## Ca2Au2PSb(11-20) slab in P3m1, 8.9-Å-thick slab
hybrid DFT (HSE06) results
calculated direct gap E_g,dir: 1.205 eV

## B1 MgSe
hybrid DFT (HSE06) results
a-axis lattice constant: 5.456 angstrom
mass density: 4.224 g/cm^3
average distance from each atom to its closest neighbor: 2.728 angstrom
Se–neighbour distance averaged over the 6 closest atoms: 2.728 angstrom
experimental value: a = 5.451 Å (NaCl type), density = 4.2 g/cm³ (rock salt)

## magnesium cadmium telluride MgCd5Te6 in R3, vanadium-on-cadmium substitution (site 1 of 3), substitution level 1/10
DFT (PBEsol) results
net spin magnetisation per cell: 2.944 μB
largest atomic spin magnetic moment: 2.491 μB

## nickel molybdenum oxide Ni2Mo3O8 in P6_3mc
OFR2 results
remark: doubtful: a label or description may not fit the structure that was computed
mean density of states in a window of roughly ±0.4 eV centred on E_F: 0.315 states/eV per atom
spin polarization near the Fermi level: -45.66 %
largest atomic spin magnetic moment: 1.547 μB
experimental value: ordered moment = 1.1 μB (hexagonal, polar honeycomb M2Mo3O8 type, single crystal, for Ni, 2 K, single-crystal neutron diffraction)